DFT results

According to SevenNet-l3i5 (machine-learned potential), half-Heusler ThNiSn (remark: without LO-TO splitting) has an ω_max(Γ) of 134 1/cm.

At the GGA-PBEsol level, WO2 (#14) shows a mean bond length between the W site and its 7 nearest neighbours of 2.070 angstrom.

According to MACE-MPA-0 (machine-learned potential), ordered GaP0.2As0.8 (#8) has an arithmetic mean of the Voigt and Reuss shear moduli of 36.62 GPa, an aggregate Young's modulus Y (VRH) of 93.33 GPa, a polycrystalline Poisson's ratio ν (Hill average) of 0.274, an empirically estimated Vickers hardness of 5.529 GPa, a longitudinal wave velocity of the polycrystalline aggregate of 4.905 km/s and a shear sound speed (polycrystalline) of 2.735 km/s.

According to GGA-PBEsol, BaPbTi2O6 (#25) (-2% uniaxial deformation along [001]) (remark: doubtful) has a hole effective mass (harmonic mean over directions) of 0.957 mₑ.

According to AM05, Zr3N (P6322) (on the lattice of Zr3C) has a theoretical energy gap of 0.00 eV.

At the GGA-PBEsol level, TiAs (#225) shows a cell volume per atom of 16.8 Å³/atom.

According to GGA-PBEsol, ThPt3 (Pm-3m) has an average DOS within approximately ±0.2 eV of the Fermi level of 0.553 states/eV per atom, a mean Fermi velocity ⟨v_F⟩ of 2.033 10⁵ m/s, an arithmetic mean of the Voigt and Reuss shear moduli of 55.21 GPa, an aggregate Young's modulus Y (VRH) of 151.8 GPa, an elastic stiffness constant C11 of 280.2 GPa and an elastic stiffness constant C12 of 162.6 GPa.

When Co (P63/mmc) is measured, the volume is 11.07 Å³/atom (diffraction). At the LDA level, hcp Co (#194) shows a cell volume per atom of 10.0 Å³/atom.

At the GGA-PBEsol level, MoGeSi (#63) (under biaxial strain of +2% in the (010) plane, other dimensions fixed) (remark: doubtful) shows an average DOS within approximately ±0.2 eV of the Fermi level of 0.141 states/eV per atom.

According to rev-vdW-DF2, GeSb2Se4 (R3m) has a density of 5.765 g cm⁻³, an average nearest-neighbor distance of 2.793 angstrom, a cell length a of 4.021 angstrom, a cell parameter along the c axis of 39.00 angstrom and a minimum nearest-neighbour distance for Ge of 2.658 angstrom.

At the GGA-PBE level, NaFeAs (#129) (-1% uniaxial deformation along [001]) (remark: doubtful) shows an average DOS within approximately ±0.2 eV of the Fermi level of 0.500 states/eV per atom, a strain energy per atom of 0.300 meV per atom and a uniaxial stress (+ tensile, − compressive) of -0.451 GPa.

At the GGA-PBE level, CdZnSSe (P3m1) shows an E_f of -0.63 eV/atom.

According to GGA-PBEsol, PbGe2SiO8 (#3) has an electron band mass of 0.16 mₑ.

At the r²SCAN level, Sc2GaP3 (P-6m2) shows an average DOS within approximately ±0.2 eV of the Fermi level of 0.204 states/eV per atom.

At the PET-OMat-S (machine-learned potential) level, zincblende MnN (biaxially strained by +2% in the (110) plane) (remark: without LO-TO splitting) shows an ω_max(Γ) of 555 1/cm.

In experiments on PbF2 (Pnma), the volume is 16.01 Å³/atom (diffraction). According to GGA-PBE, α-PbF2 has a cell volume per atom of 17.0 Å³/atom.

According to GGA-PBEsol, CoNiGeSi (Pmc21) (-1.5% uniaxial strain along [010]) has an average DOS within approximately ±0.2 eV of the Fermi level of 0.320 states/eV per atom, a strain energy per atom of 1.294 meV per atom and a uniaxial stress (+ tensile, − compressive) of -2.044 GPa.

According to PET-OMat-S (machine-learned potential), ordered Sc0.25In0.25Al0.5N (#10) (biaxially strained by +2% in the (001) plane) has a strain energy per atom of 11.94 meV per atom and an average in-plane stress (tensile positive) of 8.857 GPa.

According to GGA-PBEsol, ordered PbSe0.6Te0.4 (#12) has a minimum distance from Se to its nearest neighbors of 3.038 angstrom and a longest Se–neighbour distance in the first coordination sphere of 3.101 angstrom.

At the GGA-PBEsol level, Pb2SrTi3O9 (#38) (with the lattice vectors of Ba2SrTi3O9) shows a hole effective mass (harmonic mean over directions) of 0.715 mₑ.

According to GGA-PBE, FeNiB2 (#74) (remark: doubtful: it includes the strain energy of another functional's geometry) has an E_f of -0.31 eV/atom.

At the PET-OMat-S (machine-learned potential) level, HfWZn6 (#123) shows a cell volume per atom of 15.4 Å³/atom.

According to GGA-PBE, In2Ga4P3As3 (P3m1) has a cell volume per atom of 24.2 Å³/atom.

At the GGA-PBEsol level, ordered W0.5Mo0.5O2 (#65) shows a density of 8.711 g cm⁻³, an average nearest-neighbor distance of 1.963 angstrom, a cell length a of 6.968 angstrom, a cell parameter along the b axis of 6.992 angstrom, a cell parameter along the c axis of 2.690 angstrom and a mean bond length between the Mo site and its 6 nearest neighbours of 2.019 angstrom.

At the r²SCAN level, ZrV5CN5 (P3m1) shows a cell volume per atom of 9.2 Å³/atom.

At the PET-MAD-S 1.6 (machine-learned potential) level, ordered Ga1.5Al0.5NSb (#8) shows an E_f of -0.11 eV/atom.

At the GGA-PBEsol level, NiFe2 (#225) shows a maximum site-projected spin moment of 2.723 μ_B.

According to PET-OMAD-S+D3(BJ) (machine-learned potential), ScSbSe3 (#160) has an arithmetic mean of the Voigt and Reuss shear moduli of 25.90 GPa, an aggregate Young's modulus Y (VRH) of 64.69 GPa, an elastic stiffness constant C11 of 74.00 GPa, an elastic stiffness constant C12 of 20.47 GPa, an elastic stiffness constant C13 of 29.97 GPa and an elastic stiffness constant C33 of 79.19 GPa.

At the r²SCAN level, Ni2SiO4 (Fd-3m) (no spin) (remark: doubtful: it includes the strain energy of another functional's geometry) shows a relative energy E_rel (FM-initialized state taken as zero) of 1580 meV per Ni atom.

Experimentally, unstrained GaF3 (R-3c) has a band gap of 9.8 eV. According to HSE06@PBE, α-GaF3 (with the lattice vectors of AlF3) has a theoretical minimum direct band gap of 7.268 eV.

According to GGA-PBEsol, CoPt3Si4 (#6) has an E_f of -0.74 eV/atom.

At the GGA-PBEsol level, Mo9PtNiCu (#99) (biaxially strained by +0.8% in the (001) plane) shows a cell volume per atom of 14.6 Å³/atom.